Simulation summary

rev-vdW-DF2 run on ordered Zn0.5Hg0.5Te (P21/m, No. 11) finished: density = 6.894 g/cm³, mean distance to the nearest neighbour = 2.666 Å, lattice constant a = 6.223 Å, lattice constant b = 4.407 Å, lattice constant c = 9.155 Å, β of the conventional cell = 90.44 °
rev-vdW-DF2 run on copper(II) hexafluorozirconate (CuZrF6) (R-3, No. 148) finished: density of states within about 0.2 eV of the Fermi level = 0.581 states/eV per atom, spin polarisation near the Fermi level = -100 %, largest spin moment on one atom = 0.768 μB, energy relative to the P-3 structure = -78.31 meV/atom
r²SCAN+rVV10 run on CoCuAs (F-43m, No. 216) finished: density of states within about 0.2 eV of the Fermi level = 0.859 states/eV per atom, mean Fermi velocity = 4.391 10⁵ m/s
DFT-PBEsol run on LuTaO4 (I41/amd) finished: calculated smallest direct gap = 4.179 eV
DFT-PBEsol run on ordered Cs0.5Li0.5In2Bi (P3m1, No. 156) finished: calculated band gap = 0.00 eV
mTASK run on C49 zirconium disilicide finished: calculated band gap = 0.00 eV [experimental value: band gap = 0 eV (metallic, no gap)]
HSE06+D3(BJ) run on C12H12CrO6 (R3, No. 146), at 0.5 GPa finished: calculated smallest direct gap = 4.444 eV
MACE-MPA-0 (machine-learned potential) run on CoNi3PtGe (P3m1, No. 156) (remark: without LO-TO splitting) finished: top optical phonon = 265 cm⁻¹
HSEsol run on Nb6C (P-31m, No. 162), on the lattice of Zr6C finished: density of states within about 0.2 eV of the Fermi level = 0.905 states/eV per atom
r²SCAN+D3(BJ) run on NbPt2S4Se2 (C2/m), at 3 GPa finished: calculated band gap = 0.00 eV
DFT-HSE06 run on H-type lanthanum pyrosilicate, +1.6% uniaxial strain along [010] finished: calculated smallest direct gap = 6.831 eV
DFT-HSE06 run on Lu3O (P63/mcm, No. 193) finished: volume = 22.1 Å³ per atom
DFT-PBEsol run on IrGe (C2/m, No. 12) finished: energy of formation = -0.23 eV per atom [experimental value: IrGe (Pnma): formation enthalpy = -66.21 kJ/mol (direct synthesis calorimetry)]
vdW-DF2 run on BiSb3P4Te4 (P1, No. 1) (remark: doubtful: it relaxed to a cell whose proportions differ from the given one's by over 8%) finished: volume = 37.6 Å³ per atom
DFT-r2SCAN run on FeAlGe (P42/mmc, No. 131) finished: transverse speed of sound in a polycrystal = 3.849 km/s, elastic Debye temperature = 522.9 K
B3PW91 run on Ba2CuAgSb2 (P-6m2, No. 187), -1% uniaxial strain along [11-20] finished: calculated band gap = 0.78 eV
DFT-PBEsol run on Y2ScNi9 (R-3m, No. 166), at 1.5 GPa finished: net moment = 0.03 μB per atom
SevenNet-l3i5 (machine-learned potential) run on LiSr2AgO4 (P4/mmm, No. 123) finished: shear modulus (Hill average) = 40.38 GPa, Young's modulus (Hill average) = 102.6 GPa, elastic constant C11 = 190.9 GPa, elastic constant C12 = 40.36 GPa, elastic constant C13 = 19.50 GPa, elastic constant C33 = 142.1 GPa
DFT-PBEsol run on BaAlTe2F (P4/mmm, No. 123), on the lattice of BaScTe2F finished: density of states within about 0.2 eV of the Fermi level = 0.268 states/eV per atom, shear modulus (Hill average) = 25.33 GPa, Young's modulus (Hill average) = 61.98 GPa, elastic constant C11 = 70.34 GPa, elastic constant C12 = 19.74 GPa, elastic constant C13 = 23.43 GPa
HSE06@PBE run on ordered W0.5Mo0.5S1.5Te0.5, free-standing 2D crystal, +3.2% biaxial strain in its plane (remark: doubtful) finished: ionization potential = 5.84 eV
DFT-PBEsol run on fluorite-type tin(IV) oxide finished: energy relative to the Pbcn structure = 213.8 meV/atom
DFT-PBEsol run on MnRh2SO8 (P2/m) finished: density of states within about 0.4 eV of the Fermi level = 0.348 states/eV per atom, spin polarisation near the Fermi level = 2.24 %, largest spin moment on one atom = 1.439 μB
DFT-PBEsol run on HfTa4W5 (P4/mmm, No. 123) finished: energy of formation = -0.04 eV per atom
PBEsol+U run on PbMn2F6 (P-31m, No. 162) finished: net moment = 1.11 μB per atom